Computed values

Experiment gives GaAlO3 (alloy, R-3c) a band gap of 6.45 eV (film, XPS energy-loss onset). GaAlO3 (space group Pna21) was studied in DD-RSH-CAM with spin-orbit coupling, where its calculated E_gap equals 7.24 eV.
Within DFT (r2SCAN), orthorhombic La3Rh4Ge4 (space group Immm) is found to have a calculated E_gap of 0.00 eV.
orthorhombic Cu2FeGeS4 (space group Pmn2_1) was studied in hybrid DFT (HSE06), where its calculated E_gap equals 2.08 eV.
tetragonal CeBi2O4Se (space group P4/mmm) was studied in hybrid DFT (HSE06), where its calculated E_gap equals 1.07 eV.
Within r2SCANh, thortveitite-type In2Si2O7 is found to have a calculated E_gap of 4.59 eV.
tetragonal HfGeO4 (space group I4_1/a) was studied in PBE0, where its calculated E_gap equals 7.00 eV.
tetragonal CaPt2AlSi (space group P4/nmm) was studied in DFT (r2SCAN), where its calculated E_gap equals 0.00 eV.
Experiment gives SrCdSnSe4 (orthorhombic) a band gap of 1.54 eV. Within an optimally tuned hybrid with spin-orbit coupling, SrCdSnSe4 (space group Ama2) is found to have a calculated E_gap of 3.00 eV.